Calculated properties

We ran LDA on MAX-phase AlCr2C and found that its Cr spin moment is 0.00 μ_B and its C spin moment is 0.00 μ_B. As measured, Ni3Ti (P63/mmc) has a formation enthalpy of -140.3 kJ/mol, or -0.3635 eV/atom. We ran HSEsol on eta-Ni3Ti and found that its formation enthalpy is -0.47 eV/atom. In experiments on Ag (Fm-3m), the volume is 17.06 Å³/atom (diffraction). We ran vdW-DF2 on Ag and found that its atomic volume is 20.2 Å³ per atom. When Pb3Bi(PO4)3 in Cc is calculated with optB88-vdW, the formation enthalpy is -2.06 eV/atom. In experiments on RuGe (P213), the band gap is 0.15 eV (B20 cubic, ceramic, electrical resistivity). We ran HSE06 on B20 RuGe and found that its calculated E_g is 0.62 eV. In the lab, Zn2In2S5 (R3m) shows a volume of 22.00 Å³/atom (diffraction). We ran HSE06 on Zn2In2S5 in R3m and found that its atomic volume is 22.3 Å³ per atom. As measured, MgSiP2 (I-42d) has a band gap of 2.2 eV. We ran LAK on chalcopyrite MgSiP2 and found that its calculated direct band gap is 2.09 eV. We ran r2SCAN+D4 on In3CuK2Se6 in C2/c, No. 15 and found that its formation enthalpy is -0.91 eV/atom. Measurements on Al3V (I4/mmm) find a = 3.78, c = 8.33 Å (D0_22). When D022 Al3V is calculated with r2SCAN0, the lattice constant a is 3.717 Å and the lattice constant c is 8.207 Å. Measurements on Os (P63/mmc) find a bulk modulus of 380 GPa (hcp, 298 K, annealed). When hcp Os (at the r2SCAN geometry) is calculated with RPA, the bulk modulus B is 416 GPa. In experiments on HoN (Fm-3m), a = 4.874 Å (NaCl type). When NaCl-type HoN is calculated with vdW-DF3-opt2, the lattice constant a is 4.842 Å. Experiment gives TiN (Fm-3m) a volume of 9.51 Å³/atom (diffraction). When TiN is calculated with PBEsol, the atomic volume is 9.3 Å³ per atom. When YN (Fm-3m) is measured, the band gap is 1.5 eV. When rock-salt YN in Fm-3m, No. 225 (at the r2SCAN geometry) is calculated with mTASK, the calculated E_g is 1.27 eV. When FeLa4Sb2Se10 in Pbcm, No. 57 is calculated with r2SCAN0 (remark: in its own antiferromagnetic order), the magnetization M is 0.00 Bohr magnetons per atom. We ran B3LYP on BaGa2Si2O8 in C2/c (remark: of the electrons alone, at long wavelengths) and found that its index of refraction is 1.61 and its n_max − n_min is 0.0140. When A-type La2O3 is calculated with r2SCAN, the stiffness matrix element C33 is 134 GPa, the stiffness matrix element C44 is 63.8 GPa and the stiffness matrix element C66 is 42.6 GPa. When LaNbO4 (C2/c) is measured, the optical gap is 4.35 eV (from a fit that allows for excitons, at an unstated temperature, by diffuse reflectance, on a powder). When fergusonite LaNbO4 in C2/c is calculated with HSE06+D3, the calculated E_g is 5.30 eV. In the lab, GdN (Fm-3m) shows an ordered moment of 7 μB (film, 79.4 nm, for Gd, SQUID saturation magnetisation). When rock-salt GdN is calculated with optB88-vdW, the Gd spin moment is 6.86 μ_B. We ran r2SCAN+D3 on V2CAs MAX phase and found that its formation enthalpy is -0.65 eV/atom. When VInO4-III is calculated with r2SCAN+rVV10, the effective isotropic shear modulus μ is 45.3 GPa, the isotropic modulus of elasticity E is 116 GPa, the Poisson's ratio (polycrystalline average) is 0.281, the stiffness matrix element C11 is 220 GPa, the stiffness matrix element C12 is 69.5 GPa and the stiffness matrix element C13 is 80.5 GPa. Measurements on CuS (P63/mmc) find a volume of 17.04 Å³/atom (diffraction). We ran PBEsol on covellite CuS in P63/mmc and found that its atomic volume is 16.3 Å³ per atom. When Cd3Cs2Te4 (Ibam) is measured, the band gap is 2.45 eV (direct). When Cd3Cs2Te4 in Ibam, No. 72 is calculated with r2SCAN-L, the calculated E_g is 2.02 eV. In experiments on Mn2BaAs2 (I4/mmm), the ordered moment is 3.88 μB (tetragonal ThCr2Si2-type, for Mn, 10 K, neutron powder diffraction). We ran HSE06 on Mn2BaAs2 in I4/mmm, No. 139 and found that its Mn spin moment is 4.24 μ_B. Experiment gives CdLi2GeS4 (Pmn21) a band gap of 3.1 eV. We ran an optimally tuned hybrid with spin-orbit coupling on CdLi2GeS4 in Pmn2_1, No. 31 (at the r2SCAN geometry) and found that its calculated E_g is 4.28 eV. Experiment gives EuO (Fm-3m) a Debye temperature of 350 K. When rock-salt EuO is calculated with PBE, the sound velocity, longitudinal is 4.58 km/s, the shear wave velocity is 2.70 km/s and the Debye temperature (Θ_D) is 351 K. When Ba2GdNbO6 in I4/m is calculated with HSEsol, the Gd spin moment is 6.84 μ_B. We ran optB86b-vdW on orthorhombic CaSiN2 and found that its formation enthalpy is -1.40 eV/atom. Measurements on Tl2Te3 (C2/c) find a band gap of 0.7 eV. When Tl2Te3 in Cc, No. 9 is calculated with B3LYP (remark: it relaxed far from the starting structure), the calculated direct band gap is 1.86 eV. Experimentally, Fe3O4 (Fd-3m) has a highest zone-centre phonon of 668 cm⁻¹ (magnetite, single crystal, A1g, highest of the Raman-active modes, polarized Raman). When cubic Fe3O4 is calculated with rVV10 (remark: without LO-TO splitting), the highest-frequency Γ mode without LO–TO splitting is 599 cm⁻¹. When LaNi12B6 in Cmc21 is calculated with B3LYP, the formation enthalpy is -0.33 eV/atom. When α-Na2B4O7 is calculated with r2SCAN+D4, the lattice constant a is 6.488 Å, the lattice parameter b is 8.557 Å, the lattice constant c is 10.405 Å, the unit-cell parameter α is 93.30 °, the β is 94.87 ° and the unit cell angle ∠(a, b) is 90.50 °. When ZnTe (F-43m) is measured, the zone-centre TO phonon is 22.3 meV (300 K). When ZnTe is calculated with rVV10, the ν_TO(Γ) is 167 cm⁻¹.